Calculated properties

According to the study of a defect (r2SCAN+rVV10, against HSE06's band edges, with one trapped carrier's self-interaction removed), interstitial Cl in AgMg2GaTe4 (I-42m) has a defect's formation energy in mid-gap, under the growth that favours it of 1.82 eV and an interstitial's formation energy in mid-gap, from its element of -0.54 eV. According to r2SCAN-L, LaYO2(O2) (Cm) (element: O) has a change of ¹⁷O's mean shielding with volume of -1.07 ppm per % and a largest span of ¹⁷O's shielding of 266 ppm. According to HSE06, Pt15MoSe16 (Fmm2) has a calculated band gap of 0.71 eV. At the r²SCAN level, YMg2Rh3 (P-3m1) shows a density of 7.49 g/cm³, an energy above competing phases of -8 meV/atom, a cohesive energy of 4.61 eV/atom and a states at Fermi level of 0.44 per eV per atom. At the HSE06 level, Al2SnI8 (C2/m) shows a calculated band gap of 3.27 eV. At the revTPSS level, Sc4SiS3 (I4/mmm) shows a volume of 18.2 Å³ per atom. According to r²SCAN, M'-LuTaO4 (P2/c) has an electronic permittivity by r2SCAN of 4.40. As measured, it has an electronic permittivity of 4.18 (M'-type fergusonite, P2/a, ceramic, 300 K, infrared reflectivity fit). According to r²SCAN, Mg8Pd40Sb7P (I4/mmm) has a shear modulus of 52 GPa and a Young's modulus of 140 GPa. According to r²SCAN, V4Pt2CN (P-3m1) has a density of 11.05 g/cm³, an energy above competing phases of 46 meV/atom, a cohesive energy of 6.10 eV/atom and a states at Fermi level of 0.62 per eV per atom. At the r2SCAN+rVV10 level, Hf2Cu2In (P42/mnm) shows an elongation of the equilibrium shape of 1.01, a flatness of the equilibrium shape of 1, a share of the equilibrium shape on its main form of face of 32 %, a mean surface energy of the equilibrium shape of 2.138 J/m², a formation energy of a 5 nm particle of -0.013 eV per atom and a sphericity of the equilibrium shape of 0.97. According to r²SCAN, Ca2NiGe2 (C2/m) has a net magnetic moment of 0.00 μB per atom. At the r²SCAN level, the (11-20) facet of Cd2SeS (P3m1) shows an ionization potential of 6.09 eV. At the r²SCAN level, the (10-1) facet of Sc6TeSe5 (C2/m) shows an adsorption energy of whole H2 in r2SCAN of -0.16 eV. At the r²SCAN level, La4Ni3Zn (Pmm2) shows a volume of 24.0 Å³ per atom. At the r²SCAN level, the (061) facet of Tb2Co2In (Cmmm) shows a work function of 3.53 eV. According to r²SCAN, ScCo2Ga (Fm-3m) has a density of 7.27 g/cm³, an energy above competing phases of 39 meV/atom, a cohesive energy of 4.43 eV/atom and a states at Fermi level of 0.42 per eV per atom.